PBEsol predicts that Zr5C2N3 (C2/m, #12) has an average volume per atom of 12.2 Å^3/atom. MACE-MPA-0 (machine-learned potential) gives Ge2ZrNbO6 (Pmm2, #25) an average volume per atom of 14.4 Å^3/atom. PBEsol predicts that Na2HCl (R-3m, #166) ((0001) in-plane biaxial strain of +3%) has an average volume per atom of 19.1 Å^3/atom. PET-MAD-S 1.6 (machine-learned potential) predicts that rhombohedral LaAlO3 (at 2 GPa) has an average volume per atom of 10.7 Å^3/atom. Experimentally, LaAlO3 (R-3c) at ambient pressure has a volume of 10.85 Å³/atom (diffraction). PET-OMAD-S (machine-learned potential) predicts that Pb6SeTe5 (P2/m, #10) has an average volume per atom of 32.6 Å^3/atom. PBEsol predicts that Pb3HfTi2O9 (Cmmm, #65) has an average volume per atom of 12.7 Å^3/atom. MACE-MPA-0+D3(BJ) (machine-learned potential) gives cubic BaTiO3 (Pm-3m) (+2% biaxial strain in the (111) plane) an average volume per atom of 13.2 Å^3/atom. Experimentally, unstrained BaTiO3 (Pm-3m) has a volume of 12.86 Å³/atom (diffraction). r2SCAN predicts that Mg2LaTaO6 (P4/mmm, #123) has an average volume per atom of 15.4 Å^3/atom. PBEsol gives SnSiO4 (Cmmm, #65) (at 2 GPa) an average volume per atom of 9.9 Å^3/atom. r2SCAN gives AuNi4In3 (P-6m2, #187) (remark: doubtful) an average volume per atom of 16.8 Å^3/atom. PET-OMat-S (machine-learned potential) predicts that SnTiMoTe6 (Cm, #8) has an average volume per atom of 28.2 Å^3/atom. optB86b-vdW predicts that CaSrO4 (I422, #97) has an average volume per atom of 12.6 Å^3/atom. PBE+U gives double perovskite Ba2MnWO6 an average volume per atom of 14.4 Å^3/atom. PBE gives HfSiO4 (F-43m) (-1.5% biaxial strain in the (001) plane) an average volume per atom of 23.2 Å^3/atom. Measurements on unstrained HfSiO4 (I41/amd) find a volume of 10.73 Å³/atom (diffraction). PET-MAD-S 1.6 (machine-learned potential) gives Cs2Au2Br5Cl (Fmm2, #42) an average volume per atom of 34.1 Å^3/atom. SevenNet-l3i5 (machine-learned potential) predicts that TlAlH4 (I4/mcm, #140) has an average volume per atom of 12.7 Å^3/atom. r2SCAN predicts that HgZnS2 (Cm, #8) has an average volume per atom of 22.6 Å^3/atom. LAK gives BeSO4 (I-4, #82) an average volume per atom of 11.5 Å^3/atom. In the lab, it shows a volume of 11.59 Å³/atom (diffraction). PBEsol predicts that Ti2HfMoC4 (C2/m, #12) (+2.4% strain applied along the [010] axis) has an average volume per atom of 10.6 Å^3/atom. LDA gives Cs2PbPBr (Cmmm) an average volume per atom of 38.1 Å^3/atom. PBE gives Ti2PdAu (Pmm2) (+1.5% uniaxial strain along [001]) an average volume per atom of 16.4 Å^3/atom. RPBE gives wurtzite BeTe (P63mc, #186) ((0001) in-plane biaxial strain of -0.75%) an average volume per atom of 23.0 Å^3/atom. PET-OMAD-S+D3(BJ) (machine-learned potential) predicts that NaLaTi2O6 (P4/mmm, #123) (+1.6% strain applied along the [110] axis) has an average volume per atom of 11.5 Å^3/atom. r2SCAN predicts that ZrTi4Nb3N8 (R3m, #160) has an average volume per atom of 10.3 Å^3/atom.